First-principles data

B1 cadmium sulfide
functional: GW (G0W0 from PBE)
calculated smallest direct gap: 2.243 eV
experiment: CdS (wurtzite, P63mc): band gap = 2.5 eV

Li₂PbO₂ (C2/c, #15)
functional: HSE03
calculated smallest direct gap: 3.409 eV

Sr₂IrVO₆ (I4/m, #87), +2% (110) biaxial strain
functional: DFT (r2SCAN)
calculated smallest direct gap: 0.442 eV

sodium lanthanum titanate (NaLaTi₂O₆) (P4/mmm, #123), with the lattice vectors of NaLaZr₂O₆
functional: r2SCAN0
calculated smallest direct gap: 4.246 eV

ZrO2 (P42/nmc), -0.5% biaxial strain in the (001) plane
functional: GW (G0W0 from PBE)
calculated smallest direct gap: 5.718 eV
experiment: ZrO2 (tetragonal, P42/nmc): smallest direct gap = 5.87 eV (film, nanostructure, 5 nm layers in Al2O3 nanolaminate, Al2O3 absorption subtracted, optical transmission and reflection)

Bi₂OSI₂ (P4̄m2, #115)
functional: HSE03
calculated smallest direct gap: 2.094 eV

ordered Cd₀.₇₅Zn₀.₂₅S (P4̄3m, #215)
functional: DFT-PBEsol
calculated smallest direct gap: 1.248 eV

B₆N₅P (P6̄2m, #189), P = 4.5 GPa
functional: HSE06@PBE
calculated smallest direct gap: 1.305 eV

ScGa2AlO6 (R3), -2% biaxial strain in the (0001) plane
functional: PBEsol0
calculated smallest direct gap: 7.080 eV

hydrogen bromide phase III
functional: HSE06@PBE
calculated smallest direct gap: 5.859 eV

InGa₃Al₂N₆ (Cm, #8), +1% (001) biaxial strain
functional: DFT (r2SCAN)
calculated smallest direct gap: 2.037 eV

RuSbS (P2₁/c, #14)
functional: DFT-PBEsol
calculated smallest direct gap: 1.096 eV

YInAlN₃ (P3m1, #156)
functional: DFT-PBE
calculated smallest direct gap: 1.884 eV

In₂GaAlP₄ (Cm, #8)
functional: revPBE+D3(BJ)
calculated smallest direct gap: 1.028 eV

CuBiSCl₂ (Cmcm, #63), +2% axial strain in the [100] direction
functional: PBE+D3
calculated smallest direct gap: 0.569 eV
experiment: unstrained CuBiSCl2 (orthorhombic Cmcm): band gap = 1.25 eV (powder, UV-vis-NIR diffuse reflectance)

OsSnSe (Pmn2₁, #31)
functional: GW (G0W0 from PBE)
calculated smallest direct gap: 1.185 eV

AsPS₄ (I4̄, #82)
functional: HSE03
calculated smallest direct gap: 1.575 eV

ordered CsCl₀.₅Br₀.₅ (P4/mmm, #123), +3% (001) biaxial strain
functional: GW (G0W0 from PBEsol)
calculated smallest direct gap: 6.883 eV

tungsten diselenide (WSe₂), sheet
functional: DFT (r2SCAN)
calculated smallest direct gap: 1.645 eV

lanarkite (Pb₂SO₅), (001) in-plane biaxial strain of +2%, no out-of-plane cell relaxation
functional: HSE06@PBE
calculated smallest direct gap: 4.485 eV

BaSrZrTiO₆ (F4̄3m, #216), +2% (001) biaxial strain
functional: B3LYP
calculated smallest direct gap: 4.075 eV

MgCd₂ZnSe₄ (P3m1, #156)
functional: DFT-PBE
calculated smallest direct gap: 1.050 eV

hafnium silicate (HfSiO₄) (F4̄3m, #216)
functional: hybrid DFT (HSE06)
calculated smallest direct gap: 6.327 eV

PbHgSeTe (P6₃mc, #186), +0.8% (0001) biaxial strain
functional: hybrid DFT (HSE06)
calculated smallest direct gap: 0.970 eV